DFT results

With HSE06+BSE, we obtain for ferroelectric orthorhombic ZrO$_{2}$ (under biaxial strain of +1% in the (010) plane, other dimensions fixed) an index of refraction n at a wavelength of 589 nm accounting for electron-hole attraction of 2.344. When unstrained ZrO2 (phase not stated) is measured, the refractive index is 2.1 (at 633 nm).
Calculations on HgCd$_{2}$STe$_{2}$ (Cm) with r2SCAN yield a harmonic average of the effective mass of holes over crystal directions of 0.138 m_e, a polycrystalline shear modulus in the Voigt-Reuss-Hill approximation of 14.85 GPa, a VRH-averaged elastic modulus E of 40.20 GPa, a polycrystalline Poisson's ratio ν (Hill average) of 0.353 and an aggregate compressional wave velocity V$_{P}$ of 3.251 km/s.
Calculations on MnFe2Si (Fm-3m) (+2.4% shear strain between [110] and [001]) with MACE-MPA-0 (machine-learned potential) yield an E(ε) − E(0) of 2.940 meV per atom and a shear stress component of 3.619 GPa.
With HSE06, we obtain for Cd2ZnS3 (P3m1) a lowest ω$_{opt}$(Γ) (< 0 if imaginary) of 41.04 1/cm.
With PET-MAD-S 1.6 (machine-learned potential), we obtain for In$_{2}$GaAlSb$_{3}$As (P1) (under biaxial strain of +2% in the (001) plane, other dimensions fixed) (remark: without LO-TO splitting) a highest Γ-point phonon frequency of 306 1/cm.
With LDA, we obtain for Ag2ZnSiSe4 (Pmn21) (remark: doubtful: it includes the strain energy of another functional's geometry) an E$_{form}$ of -0.30 eV per atom.
Calculations on ordered Hf$_{0.5}$Ti$_{0.5}$Al$_{2}$ (F-43m) with LDA yield a volume per atom of 15.9 Å^3/atom.
With PBEsol, we obtain for ScInAlGaN4 (Cm) a highest phonon frequency at q = 0 for the cell used in the calculation of 657.3 1/cm.
Calculations on Li$_{2}$NaTa$_{3}$O$_{9}$ (P-3m1) with r2SCAN+D3(BJ)-ATM yield an electron band mass of 0.46 m_e.
Calculations on In$_{2}$S$_{2}$Se (Imm2) with r2SCAN yield an electron band mass of 0.19 m_e.
Calculations on Mg$_{2}$Zn$_{3}$S$_{3}$Se$_{2}$ (R3m) with r2SCAN+D3(BJ) yield a calculated E$_{gap}$ of 2.18 eV.
Calculations on Li$_{2}$AuInCl$_{6}$ (R3) with rSCAN (remark: doubtful: it includes the strain energy of another functional's geometry) yield an E$_{form}$ of -1.37 eV per atom.
Calculations on PdTe$_{5}$ (P2/m) (+1.8% shear deformation between [100] and [010]) with HSE06 (remark: without LO-TO splitting) yield a highest Γ-point phonon frequency of 189 1/cm.
With LDA, we obtain for Rh2CuAl3 (P-3m1) a volume per atom of 12.9 Å^3/atom.
Calculations on FeCo$_{3}$Pt$_{2}$ (P2/m) with PBEsol+DMFT yield a calculated E$_{gap}$ of 0.00 eV.
Calculations on Zr$_{4}$B$_{2}$TeSe (P-6m2) (cell parameters taken from Zr$_{4}$C$_{2}$TeSe) with HSE06 yield a N(E) within ~0.2 eV of E$_{F}$ of 0.388 states/eV per atom.
With PBEsol on HSE06 bands+SOC, we obtain for ordered Sc$_{0.25}$Al$_{0.75}$N (Pm) an electron mobility averaged over all directions at 300 K of 409.5 cm²/Vs, an average electron mobility in the strained plane at 300 K of 502.8 cm²/Vs and an electron drift mobility at 300 K, perpendicular to the strain plane of 222.9 cm²/Vs.
Calculations on lonsdaleite-type Sn (under biaxial strain of -1% in the (0001) plane) with WC yield a volume per atom of 34.9 Å^3/atom. In experiments on unstrained Sn (I41/amd), the volume is 27.05 Å³/atom (diffraction).
Calculations on Hf$_{2}$ZrSe$_{6}$ (R-3) with rVV10 yield a volume per atom of 25.9 Å^3/atom.
Calculations on Na$_{2}$SrPbBr$_{6}$ (R3) with r2SCAN yield an electron band mass of 1.17 m_e.
Calculations on fluorite CdF2 (Fm-3m) with GW (G0W0 from HSE06) yield a calculated E$_{gap}$ of 6.45 eV. Experiment gives it a band gap of 8.0 eV (approximate).
With PBEsol, we obtain for Pt$_{2}$In$_{2}$B (Immm) (remark: without LO-TO splitting) a highest Γ-point phonon frequency of 520 1/cm.
Calculations on RbNS$_{3}$ (R3m) with HSE06 (remark: doubtful: it relaxed to a cell whose proportions differ from the given one's by over 8%) yield a calculated smallest valence-to-conduction band gap at the same k-point of 0.623 eV.
With SevenNet-l3i5 (machine-learned potential), we obtain for Ca4SeTe3 (Cmmm) an E$_{form}$ of -1.73 eV per atom.
With r2SCAN, we obtain for CaMgHgF$_{6}$ (Imm2) a calculated density of 5.565 g/cc, an avg. NN distance r$_{NN}$ of 2.211 angstrom, a cell parameter a of 3.808 angstrom, a unit-cell edge length b of 5.358 angstrom, a unit-cell edge length c of 11.09 angstrom and a ⟨d⟩ from the Mg site to its 8 NNs of 2.201 angstrom.
With r2SCAN, we obtain for MgHfN2 (R-3m) a calculated smallest valence-to-conduction band gap at the same k-point of 2.820 eV.
With PET-OMAD-S (machine-learned potential), we obtain for trigonal BaSi$_{2}$ (P-3m1) (4 GPa) a volume per atom of 22.9 Å^3/atom. As measured, BaSi2 (P-3m1) at ambient pressure has a volume of 25.20 Å³/atom (diffraction).
Calculations on V$_{4}$Co$_{4}$SiGe$_{3}$ (P-43m) (8 GPa) with evGW0@PBEsol yield a calculated smallest valence-to-conduction band gap at the same k-point of 1.410 eV.
With HSE06, we obtain for Al$_{2}$Cu$_{2}$S$_{2}$TeSe (Cm) a calculated E$_{gap}$ of 0.97 eV.
Calculations on Na$_{2}$CaZnF$_{6}$ (Fm-3m) with r2SCAN (remark: without LO-TO splitting) yield a highest Γ-point phonon frequency of 555 1/cm.
With LDA, we obtain for wolframite-type ScTaO4 (P2/c) (-2% uniaxial strain along [010]) a volume per atom of 11.2 Å^3/atom.
With PBEsol, we obtain for Zr$_{2}$GaSb$_{3}$ (P-4m2) a bulk modulus K of 102 GPa.